r2SCAN+rVV10 gives 3R-Ta2CS2 [R-3m, rhombohedral] a ΔH_f of -1.03 eV/atom.
hybrid DFT (HSE06) gives PbHfO3 [Amm2, orthorhombic] a calculated E_g^dir of 3.27 eV, a volumetric mass density of 10.14 g/cm³ and a signed distance to the hull of all other phases (positive above) of 44 meV per atom. Experimentally, PbHfO3 (perovskite, Pbam) has a band gap of 3.4 eV (optical measurement).
DD-RSH-CAM with spin-orbit coupling predicts that rhombohedral Ba2BiTaO6 has a calculated E_g^dir − E_g (DD-RSH-CAM) of 0.03 eV.
r2SCAN+rVV10 predicts that SbTe2 [P-3m1] has a spectrally averaged (700–1350 nm) volume-normalised absorption of a small nanosphere in water of 9.1 μm² per μm³ and a spectrally averaged (400–700 nm) volume-normalised absorption of a small nanosphere in water of 7.1 μm² per μm³.
DFT (r2SCAN) predicts that RbNb(PO4)2 [R-3, rhombohedral] (temperature: 300) has a r2SCAN-BTE phonon thermal conductivity at room temperature, maximised over all directions of 1.66 W/m-K, a lattice contribution to the thermal conductivity at room temperature (directional average, single isotope per element, r2SCAN + BTE) of 1.30 W/m-K, a relative weight of four-phonon processes in the scattering of heat-conducting phonons at room temperature (r2SCAN Boltzmann transport) of 30 % and a phonon mean free path at which the normalized cumulative κ_L reaches 0.5 (BTE with r2SCAN, T = 300 K) of 2.7 nm.
PBEsol, fully quasi-harmonic gives Pr2BiN [P4/nmm, tetragonal] a fully quasi-harmonic average linear thermal expansivity at room temperature using the PBEsol functional of 9.9 ppm/°C.
Boltzmann equation in PET-OMat, on a structure that the potential relaxed and DFT didn't predicts that Bi2UO6 [P-3m1] (temperature: 300) has an average lattice thermal conductivity at room temperature from the Boltzmann transport equation with a machine-learned potential of 2.83 W/m-K, a lattice thermal conductivity along the most conductive direction at room temperature from the Boltzmann transport equation with a machine-learned potential of 2.90 W/m-K, a smallest principal value of the MLIP-based BTE lattice thermal conductivity tensor at room temperature of 2.69 W/m-K, a κ_L,max/κ_L,min at room temperature (MLIP, BTE) of 1.08, a MLIP-BTE average κ_lat at room temperature with no isotope scattering of 2.83 W/m-K and an average phonon linewidth as a percentage of frequency at room temperature from a BTE calculation with a machine learning potential (MLP) of 6.2 %.
hybrid DFT (HSE06) gives Na2AgRe3O12 [C2/c] a calculated band gap E_g of 3.96 eV.
DFT (r2SCAN) gives delta-ZrH2 [Fm-3m, cubic] an atomic volume of 9.2 Å³ per atom. In the lab, ZrH2 (I4/mmm) shows a volume of 9.25 Å³/atom (diffraction).
hybrid DFT (HSE06) predicts that LiMgH3 [R3c, rhombohedral] has a calculated band gap E_g of 5.15 eV.
DFT (r2SCAN) predicts that Li2CS3 [C2/c, monoclinic] has an atomic volume of 19.6 Å³ per atom.
hybrid DFT (HSE06) gives TlInBr2 [Pmmn, orthorhombic] a calculated E_g^dir of 2.18 eV.